Within HSE06, Ba3Ho2P4S16 [Pbcn] (remark: 4f levels left out) is found to have a calculated bandgap of 3.46 eV. orthorhombic FeSe2 was studied in HSE06+D3, where its calculated bandgap equals 1.89 eV. As measured, it has a band gap of 0.9 eV. Within HSE06, PbCl2-type SnCl2 is found to have a calculated bandgap of 3.95 eV. In experiments on it, the band gap is 3.9 eV. BaMnF4 [Cmc21] was studied in HSE06+D3, where its calculated bandgap equals 5.24 eV. Cs2ZnGe3S8 [P21/c] was studied in BEEF-vdW (remark: it relaxed far from the starting structure), where its calculated bandgap equals 2.20 eV. In the lab, Cs2ZnGe3S8 (phase not stated) shows a band gap of 3.32 eV. Li2B4O7 [I41cd] was studied in r2SCAN0, where its calculated bandgap equals 8.92 eV. As measured, it has an optical gap of 7.3 eV (absorption edge). rock-salt EuS was studied in revPBE+D3, where its calculated bandgap equals 0.00 eV. When it is measured, the optical gap is 1.65 eV (rock-salt, 300 K). Within evGW0, NaInSe2 [R-3m] (single point on the r2SCAN geometry) is found to have a calculated bandgap of 2.38 eV. Within PBE0, Na2SrGeS4 [R3c] is found to have a calculated bandgap of 4.53 eV. In the lab, it shows a band gap of 3.8 eV (powder, optical absorption edge). Within CAM-B3LYP, EuBiW2O9 [Pnma] (single point on the r2SCAN geometry) is found to have a calculated bandgap of 6.17 eV. Within vdW-DF-cx, cubic perovskite SrTiO3 is found to have a calculated bandgap of 1.86 eV. Measurements on it find a band gap of 3.2 eV (298 K). rock-salt CaSe [Fm-3m] was studied in HSEsol, where its calculated bandgap equals 2.85 eV. As measured, it has a band gap of 3.85 eV (NaCl type, single crystal, 2 K, indirect, X conduction band to Gamma valence band). Within B3LYP, WCl6 [R-3] (remark: it relaxed far from the starting structure) is found to have a calculated bandgap of 3.48 eV. Within HSE06+D3, MgCr2O4 [Cmcm] is found to have a calculated bandgap of 4.01 eV. In experiments on MgCr2O4 (Fd-3m), the optical gap is 1.95 eV (nanostructure, diffuse reflectance). Within evGW0, orthorhombic I [Cmce] (r2SCAN+rVV10 optimized structure) is found to have a calculated bandgap of 2.08 eV. Experiment gives it a band gap of 1.3 eV. Within HISS, tetragonal BiOCl (r2SCAN+rVV10 optimized structure) is found to have a calculated bandgap of 4.09 eV. As measured, it has a band gap of 3.2 eV (tetragonal).